First-principles data

We ran DFT-PBE on HfWN₂ [#187] and found that its density of states within about 0.2 eV of the Fermi energy is 0.316 states/eV per atom and its mean carrier speed at the Fermi energy is 2.813 10⁵ m/s.
When ZrTi₂Hf₂N₅ [#160] is calculated with DFT-PBEsol, the density of states within about 0.2 eV of the Fermi energy is 0.344 states/eV per atom.
We ran PBE+D3(BJ) on NbMo2ReS8 [P3m1] and found that its mass density is 5.769 g/cm3, its average distance from each atom to its closest neighbor is 2.412 Å, its lattice parameter a is 3.197 Å, its lattice parameter c is 23.66 Å and its average Nb-site bond length (6 nearest neighbors) is 2.442 Å.
When alpha-CsSnI₃ [#221] is calculated with TPSS, the formation energy is -1.06 eV per atom.
When a 2D sheet of HfSTe is calculated with WC (remark: doubtful), the density of states within about 0.2 eV of the Fermi energy is 0.195 states/eV per atom.
When ZrHfMo₄N₆ [#164] (-2% strain applied along the [0001] axis) is calculated with PET-MAD-S 1.6 (machine-learned potential), the V/N is 10.6 Å³/atom.
We ran DFT (r2SCAN) on Sr₃LaSi₈ [#155] and found that its formation energy is -0.44 eV per atom.
When Ta₂NbPN₂ [#6] is calculated with DFT (r2SCAN), the density of states within about 0.2 eV of the Fermi energy is 0.211 states/eV per atom.
When Na₃LiO₂ [#224] is calculated with DFT (LDA), the m_e* is 0.37 m_e.
We ran optB88-vdW on Ni₂STe [#8] and found that its density of states within about 0.4 eV of the Fermi energy is 0.758 states/eV per atom and its highest Γ-point phonon frequency of the simulation cell is 425.7 1/cm.
We ran DFT-PBE on a 2D sheet of InSe (biaxial in-plane strain ε = +2%) and found that its m_e* is 0.17 m_e.
We ran PBE+D3(BJ) on CdSe [P3221] and found that its compression modulus is 22 GPa. In experiments on CdSe (P63mc), the bulk modulus is 53.2 GPa (ultrasonics).
We ran DFT-PBE on ScSn₂ [#141] and found that its mass density is 6.544 g/cm3, its average distance from each atom to its closest neighbor is 3.028 Å, its lattice parameter a is 4.283 Å, its lattice parameter c is 31.25 Å and its average Sn-site bond length (12 nearest neighbors) is 3.270 Å. In experiments on it, a = 4.233, c = 31.039 Å (293 K).
We ran vdW-DF on M-YNbO₄ (+2.25% strain applied along the [001] axis) (remark: doubtful: this method may have relaxed the cell to another structure than the given one) and found that its m_e* is 2.09 m_e.
We ran hybrid DFT (HSE06) on a sheet of W2S3Se (remark: doubtful) and found that its VBM depth below vacuum is 6.10 eV.
We ran hybrid DFT (HSE06) on VAsF [#65] (remark: not the ground state) and found that its max. atomic spin moment m_s is 1.921 μ_B.